Computed values

CsY2Ru6Ge4As2 (I4/mmm) | r²SCAN | mean atomic volume 20 Å3/atom
Ti7SnNb4O26 (P2/m) | r²SCAN | mean atomic volume 13 Å3/atom
ilmenite-type NiMnO3 | r2SCAN+rVV10 | mean atomic volume 9 Å3/atom
Pd2PtGe (#62) | r²SCAN | mean atomic volume 15 Å3/atom
Ta2WCo3Ga2As (C222) | r²SCAN | mean atomic volume 15 Å3/atom
Sr2ZnScAsO3 (P4/nmm) | r²SCAN | mean atomic volume 17 Å3/atom
In3N (Pm-3m) | r²SCAN | mean atomic volume 26 Å3/atom
Ba2Ge3Si (#155) | r2SCAN+rVV10 | mean atomic volume 27 Å3/atom
RuPtZn6 (Fm-3m) | r²SCAN | mean atomic volume 14 Å3/atom
Zr4Al4C7 (#164) | r²SCAN | mean atomic volume 12 Å3/atom
InGa3O6 (#8) | r²SCAN | mean atomic volume 11 Å3/atom
Hf3AgB4Bi2 (#187) | GGA-PBEsol | mean atomic volume 16 Å3/atom
TaI2Cl2 (#71) | r2SCAN+rVV10 | mean atomic volume 30 Å3/atom
FeNb2O6 (P42/mnm) | r2SCAN+U | mean atomic volume 12 Å3/atom [measured: FeNb2O6 (Pbcn): volume = 11.43 Å³/atom (diffraction)]
Li2LaGdNb20O32 (#1) | r²SCAN | mean atomic volume 13 Å3/atom
Ba7Ta6O21 (#166) | r2SCAN+rVV10 | mean atomic volume 14 Å3/atom